Formula & Space group & System & Method & Remark & Result & measured \\
\hline
Ge3As4 & P-43m & - & DFT-PBE & - & shear modulus (VRH average) 28.33 GPa; VRH-averaged elastic modulus E 71.03 GPa; C11 78.30 GPa; C12 32.88 GPa; C44 32.85 GPa; Poisson's ratio (Hill) 0.254 & - \\
Sc6FeSb2 & P-62m & Pb_Sb defect, 1/6 substitution & DFT-r2SCAN & - & electronic DOS in a window of about ±0.4 eV centered on the Fermi energy 0.878 states/eV per atom & - \\
ZrSnO4 & Cmmm & Al_Sn defect, 1/4 substitution & DFT-r2SCAN & - & calculated widest band gap in the vicinity of the Fermi level 3.040 eV; calculated energy separation between the highest filled and lowest empty states 0.000 eV & - \\
clinocervantite (diantimony tetroxide) & - & (001) facet, 6.5 Å thin film & DFT-PBEsol & - & mean NN distance 1.955 Å; film thickness t from the outermost nuclear positions 6.467 Å; minimum atomic pair distance r_min 1.931 Å & - \\
RuCo3Al4(110) slab & P4/mmm & 8.1 Å thin film & SevenNet-0 (machine-learned potential) & - & surface formation energy 2.19 J/m^2 & - \\
ZnCdSe2 & P-4m2 & - & DFT-r2SCAN & - & calculated band gap Eg 1.19 eV & ZnCdSe2 (alloy, F-43m): band gap = 2.1 eV (experimental value quoted from Adachi's 2009 compilation) \\
YIrC2(010) slab & Amm2 & 11.6 Å thin film & DFT-PBE & - & vacuum work function 4.16 eV & - \\
CsCNS(100) slab & Pnma & 12.3 Å thin film & DFT (LDA) & - & IP 5.51 eV & - \\
Na2CdPb & F-43m & Ga substituting for Cd, 1 in 8 & DFT-r2SCAN & - & lattice parameter a 7.356 Å; mean dopant-site bond length (CN = 8) 3.161 Å; relative change in volume per atom -0.417 % & - \\
CaZrNb2O8 & C2 & neutral V_O defect (site 1 of 4), 24-site supercell & DFT-PBE & - & maximum host-atom displacement 0.217 Å & - \\
L12 Cu3Au & Pm-3m & (111) surface, 6.4 Å film & EAM (force field) & - & surface formation energy 1.32 J/m^2 & - \\
MgZnO2(11-20) slab & P3m1 & 4.9 Å thin film & DFT-PBEsol & - & IP 5.59 eV & - \\
Hf2Zr3NbN6 & P2/m & C substituting for N (next to 1 Hf, 1 Nb and 4 Zr), 1 in 12 & DFT-PBEsol & - & electronic DOS in a window of about ±0.4 eV centered on the Fermi energy 0.316 states/eV per atom & - \\
gallium-I(010) slab & - & 3.8 Å thin film & DFT-PBEsol & - & mean NN distance 2.628 Å; film thickness t from the outermost nuclear positions 1.349 Å; minimum atomic pair distance r_min 2.628 Å & - \\
HgZnS2 & R3m & neutral Zn_Hg defect, 28-site supercell & DFT-HSE06 & - & calculated widest band gap in the vicinity of the Fermi level 1.442 eV; calculated energy separation between the highest filled and lowest empty states 1.442 eV & - \\
Li2CuO2 & C2/m & Au substituting for Cu, 1 in 5 & DFT-PBEsol & - & lattice parameter a 4.729 Å; lattice constant b 9.202 Å; lattice parameter c 2.950 Å; mean dopant-site bond length (CN = 4) 2.015 Å; relative change in volume per atom 3.027 % & - \\
CsPbCl3 (cesium lead chloride) & R3m & - & DFT-PBEsol & - & average electronic part of the relative permittivity 4.052; orientationally averaged refractive index in the long-wavelength limit 2.013 & - \\
rutile NiF2 & P42/mnm & (001) surface, 6.1 Å film & DFT-PBEsol & doubtful & surface formation energy 0.86 J/m^2 & - \\
Cu2WP2Cl2 & - & nanosheet & DFT-PBE & doubtful & IP 4.55 eV & - \\
coloradoite (mercury telluride) & - & (110) facet, 11.8 Å thin film & DFT-PBE & - & IP 4.92 eV & HgTe (F-43m): ionisation energy = 5.5 eV (photoelectric threshold) \\
Bi2Sb2Se3Te3 & Pm & - & PBE+D4 & - & E_form -0.26 eV per atom & - \\
TaMoS2Se2 & P3m1 & neutral V_Ta defect, supercell size: 24 atoms, reference: pure elements & PET-OMat-S (machine-learned potential) & doubtful: it includes the strain energy of another functional's geometry & formation enthalpy 4.39 eV & - \\
Hf2Zr2CN3 & R3m & S substituting for N (next to 6 Zr), 1 in 12 & DFT-PBEsol & doubtful & substitution energy E_sub 1.89 eV & - \\
Ba2Sr3Ta2Nb2O15 & P3m1 & - & DFT-r2SCAN & - & harmonic mean of the directional hole effective masses 1.485 m₀ & - \\